{"compound": "Bi2Te3", "space_group": "R-3m, rhombohedral", "system": "2D sheet, N = 2 layers", "method": "PBE+rVV10L", "cleavage energy [J/m2]": 0.31}
{"compound": "LiPtF6", "space_group": "R-3, rhombohedral", "method": "DFT-PBEsol", "lattice constant a [Å]": 5.053, "lattice constant c [Å]": 13.50, "lab value": "a = 5.024, c = 13.623 Å"}